Computed values

tetragonal RuNb₅ (P4/mmm) by HSE06 hybrid DFT -> atomic volume 17.0 Å³ per atom
ZnLaRu2Ge2 (P4mm) by PET-OMat-S (machine-learned potential) -> atomic volume 19.4 Å³ per atom
tetragonal Mg₄RbP₂As (P4/mmm), uniaxially strained by +3.6% along [100] by r2SCAN meta-GGA -> atomic volume 25.7 Å³ per atom
hexagonal ZnMg₃O₄ (P6̄m2), under biaxial strain of +1.5% in the (0001) plane by rigid-ion Morse (force field) -> atomic volume 11.4 Å³ per atom
orthorhombic Hg₂BeTeSe₂ (Cmc2₁) by GGA-PBEsol -> atomic volume 25.8 Å³ per atom
tetragonal BCl (P4₂/nmc) by HSE06+D3 -> atomic volume 23.9 Å³ per atom [experiment: volume = 22.29 Å³/atom (diffraction)]
monoclinic Al₃CuIrW (P2/m) by SevenNet-0 (machine-learned potential) (remark: doubtful: it relaxed to a cell whose proportions differ from the given one's by over 8%) -> atomic volume 17.2 Å³ per atom
monoclinic Li₂SrGeS₂Se₂ (C2) by PET-OMat-S+D3(BJ) (machine-learned potential) -> atomic volume 21.9 Å³ per atom
orthorhombic SnCs₂Br₂Cl₂I₂ (Fmmm) by GGA-PBEsol -> atomic volume 36.7 Å³ per atom
cubic Ca₆GeO₈ (Fm3̄m) by SevenNet-0+D3(BJ) (machine-learned potential) -> atomic volume 13.9 Å³ per atom
tetragonal Ga₂AgGe (P4/mmm) by HSE06 hybrid DFT -> atomic volume 18.4 Å³ per atom
rhombohedral Sn₄Ge₃Pb₃ (R3m) by PET-OMAD-S (machine-learned potential) -> atomic volume 32.9 Å³ per atom
Hf3TaN (Pm-3m) by GGA-PBEsol -> atomic volume 17.1 Å³ per atom
orthorhombic InSc₂Li (Cmcm) by HSEsol -> atomic volume 21.0 Å³ per atom
tetragonal TaLaAs (P4/nmm) by PET-MAD-S 1.6 (machine-learned potential) -> atomic volume 22.6 Å³ per atom
rhombohedral ZnIrSr₂ (R3m) by MACE-MPA-0 (machine-learned potential) -> atomic volume 32.9 Å³ per atom